compound, symmetry, system, theory, remark, result, observed
AlIn2Sb3, No. 119, -, PBE, -, mean atomic volume 34.3 Å^3/atom, -
D023 Al3Zr, No. 139, -1% biaxial strain in the (001) plane, PBEsol, -, mean atomic volume 16.8 Å^3/atom, unstrained Al3Zr (I4/mmm): volume = 17.28 Å³/atom (diffraction)
YGaAlN3, P3m1, -, PET-OMAD-S+D3(BJ) (machine-learned potential), without LO-TO splitting, highest-frequency Γ mode without LO–TO splitting 798 1/cm, -
Ag2AuIn3, No. 38, +1% uniaxial strain along [100], SevenNet-0 (machine-learned potential), -, mean atomic volume 21.5 Å^3/atom, -
antiperovskite Sr3SnO, Pm-3m, -, optB88-vdW, -, GH 39.43 GPa; Young's modulus E in the Hill approximation 93.49 GPa; C11 98.80 GPa; C12 24.89 GPa; C44 41.18 GPa; Poisson's ratio νH in the Hill approximation 0.185, -
Al2InN6Sc3, No. 1, P1 order, PET-OMAD-S (machine-learned potential), -, mean atomic volume 10.5 Å^3/atom, -
rock-salt BaSe, -, -, WC, -, computed E_gap 1.86 eV, band gap = 3.6 eV
C3Ta5, No. 193, -, PET-OMat-S (machine-learned potential), -, mean atomic volume 12.7 Å^3/atom, -
HfMgO7Si2, No. 5, -1.5% uniaxial strain along [010], PBE, -, E_strained − E_unstrained 1.441 meV atom⁻¹; uniaxial normal stress (compression negative) -2.444 GPa, -
AlAs3BGa, No. 156, "+1.6% biaxial strain in the (0001) plane, other dimensions held", SevenNet-0 (machine-learned potential), -, lowest zone-centre optic mode frequency (negative when imaginary) 62.20 1/cm, -
MoWCo4, F-43m, -, MACE-MPA-0 (machine-learned potential), -, GH 101.7 GPa; Young's modulus E in the Hill approximation 265.3 GPa; C11 354.7 GPa; C12 162.2 GPa; C44 105.5 GPa, -
AlLi2NiO4, No. 12, -, SevenNet-l3i5 (machine-learned potential), without LO-TO splitting, highest-frequency Γ mode without LO–TO splitting 583 1/cm, -
HfSSe, -, 2D slab, PBEsol, -, lattice parameter a 3.649 Å; average nearest-neighbor distance 2.568 Å; out-of-plane distance between the outermost atoms 3.010 Å; shortest Hf–neighbor distance in the first coordination shell 2.523 Å; largest Hf–ligand distance in the first coordination shell 2.658 Å, -
O2SnZn, No. 99, -, PBE+D3(BJ), doubtful: the cell is unstable against strain in DFT, C11 90.62 GPa; C12 83.85 GPa; C13 9.58 GPa; C33 20.40 GPa; C44 -5.14 GPa, -
BiNbO6Sr2, No. 123, -, optB86b-vdW, -, DOS within ~0.2 eV of EF 0.136 states/eV per atom, -
tetragonal HfO2, -, at 2.5 GPa, GW (G₀W₀@PBE), -, computed E_gap 6.30 eV, HfO2 (phase not stated) at ambient pressure: band gap = 5.8 eV (approximate)